[r2SCAN+rVV10] orthorhombic Li2ZnI4 (Pnma, No. 62): bulk elastic modulus = 19 GPa
[DFT-r2SCAN] cubic TiTa3 (Fm-3m, No. 225): bulk elastic modulus = 168 GPa
[DFT-r2SCAN] monoclinic Hf15RuGe16 (Cm, No. 8): bulk elastic modulus = 132 GPa
[DFT-PBEsol] tetragonal AuZn15Sn16Sb32 (P-4, No. 81): bulk elastic modulus = 48 GPa
[DFT-r2SCAN] monoclinic Sr2LaBiO6 (P21/c, No. 14): bulk elastic modulus = 117 GPa
[DFT-r2SCAN] orthorhombic CaNiGa2 (Cmcm, No. 63): bulk elastic modulus = 67 GPa
[r2SCAN+rVV10] tetragonal PtIn16Ga15Sb32 (I-4m2, No. 119): bulk elastic modulus = 50 GPa
[DFT-PBEsol] monoclinic Ru5Rh (Cm, No. 8): bulk elastic modulus = 340 GPa
[DFT-r2SCAN] tetragonal AgCuCdSnSe4 (I-4, No. 82): bulk elastic modulus = 55 GPa
[DFT-r2SCAN] trigonal ThRh3Zn2 (P-3m1, No. 164): bulk elastic modulus = 156 GPa
[DFT-r2SCAN] rhombohedral Lu2CoRu3 (R-3m, No. 166): bulk elastic modulus = 170 GPa
[DFT-r2SCAN] triclinic RbCdGeAs2 (P-1, No. 2): bulk elastic modulus = 26 GPa
[DFT-r2SCAN] orthorhombic TiTa2Mo (Immm, No. 71): bulk elastic modulus = 186 GPa
[DFT-r2SCAN] zircon-type LuPO4 (I41/amd): bulk elastic modulus = 162 GPa [experiment: bulk modulus = 169.3 GPa (Hill average of elastic constants measured by Brillouin scattering)]
[r2SCAN+rVV10] tetragonal InSn2Br5 (I4/mcm, No. 140): bulk elastic modulus = 19 GPa
[DFT-r2SCAN] tetragonal Ta5Nb2 (I4/mmm, No. 139): bulk elastic modulus = 195 GPa